Simulation summary

At the PBEsol level, MoFe [P4/nmm, #129] (remark: not the ground state) shows a volume of 13.2 Å³/atom.
According to PBEsol, Pb3PdSr [I4mm, #107] (with the lattice vectors of SrPdSn3) has a bulk modulus of 87 GPa.
At the HSE03 level, GaCrCo2O6 [R3, #146] (-1.6% (0001) biaxial strain) shows an onset of strong absorption (10 per μm) of 2.608 eV, a reflectance at 589 nm of 33.30 %, a refractive index at 589 nm of 3.729, an extinction coefficient at 589 nm of 0.000, a refractive index at 193 nm of 2.324 and an extinction coefficient at 193 nm of 1.241.
According to PET-OMat-S (machine-learned potential), InTi4N2S [P-6m2, #187] (under biaxial strain of +2.4% in the (11-20) plane, other dimensions fixed) has an energy relative to the unstrained cell of 15.57 meV/atom and a mean in-plane stress, positive in tension of 7.309 GPa.
At the LDA level, BiYMg2O6 [R3, #146] shows a mean electron effective mass of 0.48 m_e.
According to optPBE-vdW, Ga3In2As3Sb2 [R3m, #160] (under uniaxial strain of +1.5% in the [0001] direction) has an energy relative to the unstrained cell of 1.638 meV/atom and a uniaxial stress, positive in tension of 1.248 GPa.
According to r2SCAN, RbClF [I4/mmm] (remark: doubtful) has a hole mass (harmonic mean over directions) of 3.725 m_e.
According to r2SCAN, ScBiS3 [R3c] has a mean electron effective mass of 0.74 m_e.
When C2H6Cd (P21/c) is measured, the volume is 11.16 Å³/atom (150 K, diffraction). According to vdW-DF3-opt2, C2H6Cd [P21/c, #14] has a volume of 10.3 Å³/atom.
At the HSE06 level, Mn4Sr2Si3Ge [Amm2, #38] (at 2 gigapascals) shows a density of states within about 0.2 eV of the Fermi level of 0.384 states/eV per atom, a spin polarisation near the Fermi level of 4.80 % and a largest spin moment on one atom of 3.596 μB.
According to PBEsol, Co7Zr [P-6m2, #187] has an elastic constant C13 of 136.5 GPa, an elastic constant C33 of 368.4 GPa, an elastic constant C44 of 80.62 GPa, a largest spin moment on one atom of 1.555 μB, a Poisson's ratio (Hill average) of 0.347 and a longitudinal speed of sound in a polycrystal of 5.729 km/s.
At the PET-OMat-S (machine-learned potential) level, Co2Ge3Si [Aem2] shows a volume of 14.2 Å³/atom.
At the r2SCAN level, Li2CuBiS4 [Pc] (remark: doubtful: the gap is so narrow that the bands may be inverted) shows a hole mass (harmonic mean over directions) of 0.447 m_e.
At the SevenNet-l3i5 (machine-learned potential) level, PtIrTi6 [Pm-3, #200] shows a volume of 16.0 Å³/atom.
According to QSGW, HMgOF [Pmn21, #31] has a calculated band gap of 10.33 eV.
In the lab, unstrained WO3 (P21/c) shows a smallest direct gap of 3.5 eV (direct optical gap, photoelectrochemical). According to DD-RSH-CAM, hexagonal tungsten trioxide [P6/mmm, #191] (under biaxial strain of +2% in the (11-20) plane, other dimensions fixed) has a calculated smallest direct gap of 2.602 eV.